TiTaNbRh [F-43m], zirconium-on-tantalum substitution, 1 in 8 by r2SCAN => lattice parameter a 6.383 Å, mean distance between the dopant and its 8 nearest neighbours 2.789 Å, relative change in mean atomic volume 0.635 %
CaMg$_{2}$Au$_{2}$ [P4/mmm] by r2SCAN => lattice parameter a 4.208 Å, c 6.302 Å
CsAuCdTe$_{2}$ [C2/m], bismuth-on-tellurium substitution, 1 in 12 by PBEsol => lattice parameter a 6.986 Å, lattice parameter b 14.21 Å, c 7.098 Å, mean distance between the dopant and its 3 nearest neighbours 2.813 Å, relative change in mean atomic volume -0.173 %
D019 MoCo3 [P63/mmc], W substituting for Mo, 25% W by PBEsol => lattice parameter a 5.041 Å, c 4.033 Å, mean distance between the dopant and its 12 nearest neighbours 2.518 Å, relative change in mean atomic volume 0.161 %
NbVW2 [F-43m] by r2SCAN => lattice parameter a 6.309 Å
KCuH$_{2}$ [C2/m] by r2SCAN => lattice parameter a 11.12 Å, lattice parameter b 4.625 Å, c 5.664 Å
GaSnTe [C2/m] by rVV10 => lattice parameter a 7.595 Å, lattice parameter b 4.398 Å, c 12.38 Å, mass density 5.184 g/cc, average distance from each atom to its closest neighbor 2.718 Å, mean separation ⟨d⟩ between gallium and its 4 closest neighbors 2.767 Å
Ca$_{3}$Ag$_{2}$Zn [P4/mmm], scandium-on-calcium substitution (next to 4 Ag and 4 Zn), 1 in 12 by r2SCAN => lattice parameter a 3.647 Å, c 10.97 Å, mean distance between the dopant and its 8 nearest neighbours 2.914 Å, relative change in mean atomic volume -2.155 %
BaCu$_{4}$P$_{2}$ [R-3m] by r2SCAN => lattice parameter a 4.061 Å, c 24.42 Å
BaSO$_{4}$ [Pnma] by HSE06 => lattice parameter a 8.911 Å, lattice parameter b 5.507 Å, c 7.200 Å, mass density 4.388 g/cc, average distance from each atom to its closest neighbor 1.690 Å, shortest interatomic distance 1.461 Å; vs measured: a = 8.884, b = 5.456, c = 7.157 Å (diffraction, on the paper's own axes), density 4.5 g/cm³ (rhombic)
CrVO4-type PVO$_{4}$, silicon-on-phosphorus substitution, 1 in 6 by r2SCAN (remark: not the ground state) => lattice parameter a 5.244 Å, lattice parameter b 7.798 Å, c 6.300 Å, mean distance between the dopant and its 4 nearest neighbours 1.628 Å, relative change in mean atomic volume -0.203 %
CaMgPt$_{2}$Al$_{2}$ [P-3m1], zinc-on-aluminum substitution, 1 in 12 by r2SCAN => lattice parameter a 4.374 Å, c 6.848 Å, mean distance between the dopant and its 7 nearest neighbours 2.703 Å, relative change in mean atomic volume -0.020 %